First-principles data

compound & space group & system & observed & method & result \\
\hline
NbRuCo & P63/mmc, no. 194 & (11-20) face, 8.4-Å-thick slab & - & DFT (r2SCAN) & theoretical bandgap 0.00 eV \\
Pb4SnSe4Te & Cm, no. 8 & Sn_Se^0 defect (site 2 of 4), 30-site supercell & undoped Pb4SnSe4Te (alloy, Fm-3m): band gap 0.14 eV (300 K, handbook value) & hybrid DFT (HSE06) & theoretical max. energy gap near EF 0.220 eV; theoretical energy gap between occupied and unoccupied states 0.000 eV \\